Simulation summary

[PBEsol] rhombohedral Mg2YBiO6 (R3, no. 146), neutral Y monovacancy (V_Y), 40-atom cell, chemical potentials of the pure elements: defect formation energy = 13.71 eV
[PBEsol] tetragonal Al4PAs2Sb (I-42m, no. 121): lowest optical phonon at the zone centre (negative if imaginary) = 84.63 cm⁻¹
[PBEsol] Pd3In2Sb, (110) film, about 12 Å thick (on the ordered crystal's own axes), with Cd for the outermost In: mean distance to the nearest neighbour = 2.655 Å, height between the outermost atoms = 10.29 Å, distance from a replaced site to the nearest atom of the rest of the film = 2.694 Å
[PBEsol] AgTlS (Pnma), neutral Tl interstitial, 24-atom cell, from the pure elements: defect formation energy = 1.27 eV
[MS0] cubic Ca6PtO8 (Fm-3m, no. 225): onset of strong absorption (10 per μm) = 4.185 eV, reflectance at 589 nm = 12.12 %, refractive index at 589 nm = 2.068, extinction coefficient at 589 nm = 0.000, refractive index at 193 nm = 1.850, extinction coefficient at 193 nm = 1.321
[r2SCAN] cubic PtS2 (Fd-3m, no. 227): volume = 20.8 Å³/atom; vs experimental value: PtS2 (P-3m1): volume = 18.26 Å³/atom (diffraction)
[r2SCAN] orthorhombic HfZr3Rh4Cu4Zn4 (I222, no. 23): density = 9.504 g/cm³, mean distance to the nearest neighbour = 2.733 Å, lattice constant a = 5.669 Å, lattice constant b = 7.503 Å, lattice constant c = 11.33 Å, mean distance from Hf to its 12 nearest neighbours = 2.763 Å
[LDA] tetragonal Mn2Al (I4/mmm, no. 139), (1 0 1) facet, 10.5 Å slab (remark: doubtful: it includes the strain energy of another functional's geometry): surface energy = 3.45 J/m2